## Ge5Sn3 [P3m1, trigonal]
PET-OMat-S (machine-learned potential) results
average volume per atom: 28.5 Å3/atom

## VHfN2F2 [Pm, monoclinic], sheared by +1.5% between the [100] and [010] axes
RPBE results
computed band gap: 0.00 eV

## PbCdTe2 [P3m1, trigonal]
GGA-PBEsol results
average volume per atom: 39.2 Å3/atom

## α-BiB3O6, -2.4% uniaxial strain parallel to [001]
GGA-PBE results
remark: doubtful: it relaxed to a cell whose proportions differ from the given one's by over 8%
static dielectric constant κ: 8.3
measured: unstrained BiB3O6 (α, C2): static permittivity 12 (single crystal, 298 K, component eps11, constant stress)

## Ru5Ni3 [Im-3m]
SevenNet-l3i5 (machine-learned potential) results
C11: 250.2 GPa
C12: 271.2 GPa
C44: 145.3 GPa

## Pb2CGe [Cm, monoclinic], (100)-plane biaxial strain: -1%
GGA-PBEsol results
computed band gap: 0.00 eV

## 2H-SnS2 [P-3m1, trigonal], under biaxial strain of -3.6% in the (0001) plane, other dimensions fixed
PBE+D3(BJ) results
static dielectric constant κ: 14.7
measured: unstrained SnS2 (P-3m1): static permittivity 17.8 (in the basal plane)

## GaInAsSb [P3m1, trigonal], (0001)-plane biaxial strain: +1%
PET-MAD-S 1.6 (machine-learned potential) results
E_strained − E_unstrained: 1.748 meV/atom
mean biaxial stress (tension positive): 0.954 GPa

## K3S2O [P3], +1.6% biaxial strain in the (0001) plane, other dimensions held
GGA-PBE results
computed band gap: 1.42 eV

## Ru4NbMoTi2 [Pmmm, orthorhombic], (100)-plane biaxial strain: -3.6%
PET-MAD-S 1.6 (machine-learned potential) results
E_strained − E_unstrained: 34.89 meV/atom
mean biaxial stress (tension positive): -9.440 GPa

## SbScSe2Te [R3m, rhombohedral]
r²SCAN results
harmonic mean of the directional hole effective masses: 0.470 m₀

## Hf2ZrS2Se4, sheet, +0.75% uniaxial strain in its plane, at right angles to a shortest lattice vector
r2SCAN+rVV10 results
remark: doubtful
ionization potential: 6.13 eV

## GaN [P6_3/mmc, hexagonal]
LDA results
computed smallest direct gap: 1.794 eV
measured: GaN (P63mc): band gap 3.4 eV (bulk)

## TiFe2BaO6 [R3, rhombohedral]
LDA results
computed smallest direct gap: 0.568 eV

## FeTe2 [P-3m1, trigonal]
GGA-PBE results
remark: not the ground state
magnetic moment per atom: 0.45 μB/atom

## HgClI [P-4m2, tetragonal]
PBE+D3(BJ) results
effective mass of electrons: 0.19 m₀

## Sn4S5Se3 [Cm, monoclinic], (001)-plane biaxial strain: -0.8%
HSE06@PBE results
computed band gap: 1.14 eV
measured: unstrained SnS1.25Se0.75 (alloy, P-3m1): optical gap 1.71 eV (300 K, piezoreflectance)

## Co2Ru4WMo [P-6m2, hexagonal], (0001)-plane biaxial strain: -2%
revPBE results
DOS near E_F (about ±0.2 eV): 1.090 states/eV per atom
DOS spin polarization near E_F: 1.02 %
maximum site-projected spin moment: 1.332 μ_B

## PdTeSe [P2_1/c, monoclinic]
LDA results
DOS near E_F (about ±0.4 eV): 0.564 states/eV per atom

## Fe4TaLaSi4 [C2/m, monoclinic]
WC results
DOS near E_F (about ±0.2 eV): 0.828 states/eV per atom

## InAlB2Sb4 [P-4m2, tetragonal], (110)-plane biaxial strain: -2%
revPBE results
DOS near E_F (about ±0.4 eV): 0.093 states/eV per atom

## GeZr2O6 [C2, monoclinic]
SevenNet-l3i5 (machine-learned potential) results
remark: doubtful
Voigt–Reuss–Hill shear modulus: 14.40 GPa
Young's modulus E in the Hill approximation: 40.42 GPa
Poisson's ratio from the Hill-averaged bulk and shear moduli: 0.403
aggregate compressional wave velocity V_P: 5.617 km/s
transverse acoustic velocity v_T in polycrystalline form: 2.265 km/s
Debye temperature Θ_D from the average sound velocity: 268.2 K

## Bi3Sn3Th2 [R-3m, rhombohedral], -3% uniaxial strain parallel to [0001]
r²SCAN results
σ_uniaxial (tensile > 0): -2.451 GPa

## Sc2InGa2N5 [R-3m], on the lattice of Sc2InAl2N5
GGA-PBEsol results
effective mass of electrons: 0.46 m₀